First-principles data

1. chalcopyrite LiGaTe2, under 0.5 GPa: DFT (LDA) reciprocal of the direction-averaged inverse hole effective mass 0.321 m0
2. cristobalite-type BAsO4: PBE+D3(BJ) (remark: doubtful) reciprocal of the direction-averaged inverse hole effective mass 2.194 m0
3. TaRuCN [P3m1]: MACE-MPA-0 (machine-learned potential) wavenumber of the lowest-lying optical phonon at the Brillouin zone centre (negative if imaginary) 53.66 cm⁻¹
4. cristobalite-type BPO4 [I-4], +3% (100) biaxial strain: DFT (r2SCAN) cell volume per atom 11.2 Å³ per atom [observed: unstrained BPO4 (I-4): volume = 10.38 Å³/atom (diffraction)]